DFT results

Compound; Space group; Case; observed; Method; Remark; Result
orthorhombic SnHfO4; Cmmm; -; -; DFT-LDA; doubtful: it includes the strain energy of another functional's geometry; formation enthalpy -2.96 eV per atom
orthorhombic Ag6Cl5I; Cmmm; -; -; GGA-PBEsol; -; formation enthalpy -0.39 eV per atom
zincblende AlAs; -; +4.5% shear, axes [001] and [110]; unstrained AlAs (zinc blende, F-43m): highest zone-centre phonon = 363 cm⁻¹ (Raman); GGA-PBE; without LO-TO splitting; top zone-centre optical mode 351 cm-1
tetragonal RuTiCa2O6; P4/mmm; same cell size and shape as Sr2TiRuO6; -; r²SCAN; -; "density of states N(E) averaged over approximately EF ± 0.2 eV 0.131 states/eV per atom; spin polarization near EF -93.43 %"